Calculated properties

- VW2C2N (Amm2), on the lattice of NbW2C2N: HSE06 calculated band gap 0.0 eV
- TaCu$_3$ (P4/mmm): LDA (VWN) density of states within about 0.4 eV of the Fermi level 1.358 states/eV per atom
- GaTaO4 (Cmmm), +2% uniaxial strain along [100]: PBEsol calculated band gap 1.9 eV; vs measured: unstrained GaTaO4 (P2/c): band gap 4.61 eV (powder, diffuse reflectance)
- FeGa$_2$Te$_4$ (P-42m): r²SCAN (remark: not the ground state) lowest optical phonon at the zone centre (negative if imaginary) 56.49 cm⁻¹
- ordered Mg$_{0.5}$Zn$_{0.5}$O (P4/nmm), -1.5% [100] uniaxial strain: PET-OMAD-S (machine-learned potential) mean lattice thermal conductivity at 300 K 10.46 W/(m K), lattice thermal conductivity across the c axis at 300 K 11.28 W/(m K), lattice thermal conductivity along the c axis at 300 K 8.811 W/(m K), mean lattice thermal conductivity at 300 K with a single isotope of each element 10.69 W/(m K)
- TaFe$_2$Rh (I4/mmm), in the unit cell of CrFe$_2$Rh: LDA net magnetic moment 0.0 μB/atom
- AgF (P6$_3$/mmc), +2.4% biaxial strain in (0001), no Poisson relaxation: MS-B86bl energy relative to the unstrained cell 3.482 meV/atom, mean in-plane stress, positive in tension 1.970 GPa
- KYIn$_2$I$_5$Cl (P1): PBEsol (remark: doubtful: two programs disagree under PBEsol) mean electron effective mass 1.63 m_e
- In$_2$Al$_5$P$_3$As$_4$ (R3m), -1.5% [0001] uniaxial strain: HSE06 calculated band gap 2.0 eV
- Sb$_2$As$_2$TeSe$_5$ (Cm): r2SCAN+D3(BJ) volume 27 Å³/atom
- RuRh$_2$In$_2$Ga (I4/mmm): PET-OMat-S (machine-learned potential) formation energy -0.3 eV/atom
- YPd$_2$Al (P6$_3$/mmc): r²SCAN lowest optical phonon at the zone centre (negative if imaginary) 74.79 cm⁻¹